In the lab, unstrained MgTa2O6 (P42/mnm) shows a band gap of 4.28 eV (absorption edge in optical transmission). With DFT-PBEsol, we obtain for trirutile-type MgTa2O6 (uniaxial [110] strain of +1.5%) a computed VBM–CBM gap of 2.9 eV.

Calculations on rhombohedral CoRh3P4S4 (space group R3) with GW (G0W0 from r2SCAN) yield a computed VBM–CBM gap of 1.8 eV.

Calculations on cubic ordered Mg0.5Zn0.5Pt3 (space group Fm-3m) (-1.6% (111) biaxial strain) with DFT (r2SCAN) yield a computed VBM–CBM gap of 0.0 eV.

Measurements on Sb2SSe2 (alloy, Pnma) find a band gap of 1.25 eV (nanostructure, optical absorption). Calculations on monoclinic Sb2SSe2 (space group Cc) with TPSSh yield a computed VBM–CBM gap of 1.1 eV.

With GW (G0W0 from r2SCAN), we obtain for rhombohedral Zn7Se5Te2 (space group R3m) a computed VBM–CBM gap of 1.8 eV.

With rev-vdW-DF2, we obtain for orthorhombic Ta3Al4 (space group Immm) a computed VBM–CBM gap of 0.0 eV.

Calculations on rhombohedral Ga7P6Sb (space group R3m) with hybrid DFT (HSE06) yield a computed VBM–CBM gap of 0.6 eV.

Calculations on monoclinic Mg3Y2CuAu (space group C2) (ordered C2 structure) with hybrid DFT (HSE06) yield a computed VBM–CBM gap of 0.0 eV.